Simulation summary

At the PBE+D3(BJ) level, a sheet of NbSeTe shows an a-axis lattice constant of 3.533 Å, an average nearest-neighbor distance of 2.660 Å and a geometric thickness (center to center of the outermost atoms) of 3.516 Å.
According to PBEsol, TaPbS2 (space group P63/mmc) (remark: doubtful) has an average DOS within approximately ±0.4 eV of the Fermi level of 0.309 states/eV per atom.
According to PBEsol, Mg2SeS (space group P4/nmm) (4 + 4 superlattice) has a theoretical band gap E_g of 2.10 eV.
According to PBEsol, Pt (space group Fm-3m) has a V/N of 15.1 Å3/atom. Experiment gives it a volume of 15.09 Å³/atom (diffraction).
At the PBE+D3(BJ) level, a 2D form of zinc thioaluminate (two layers, parallel, S over a deeper S) shows an a-axis lattice constant of 3.629 Å, an average nearest-neighbor distance of 2.280 Å, a geometric thickness (center to center of the outermost atoms) of 20.85 Å and an interlayer separation d (center to center) of 11.84 Å.
At the rev-vdW-DF2 level, a sheet of CrPCl (two layers, turned 180°, P over Cr) (remark: doubtful) shows a work function of 6.36 eV.
According to PET-OMat-S+D3(BJ) (machine-learned potential), a 2D form of cadmium chloride (two layers, parallel, Cl over Cd) has a bilayer E_bind per unit area of 0.183 J m⁻².
According to PBE, TiWCo4Al2 (space group P4/mmm) (2 + 2 superlattice) has a formation enthalpy of -0.34 eV/atom.
According to r2SCAN, Mn2Pt3Ni3 (space group Pmmm) (remark: doubtful: it includes the strain energy of another functional's geometry) has a formation enthalpy of -0.40 eV/atom.
At the RPBE level, BeFeNiSi (space group F-43m) shows an average DOS within approximately ±0.4 eV of the Fermi level of 0.451 states/eV per atom.
According to r2SCAN, Li4TeSeO6 (space group P1) (1 + 1 superlattice) has a theoretical band gap E_g of 3.57 eV.
According to r2SCAN, BaSrMo2O6 (space group P4/mmm) (remark: doubtful: it includes the strain energy of another functional's geometry) has a formation enthalpy of -2.65 eV/atom.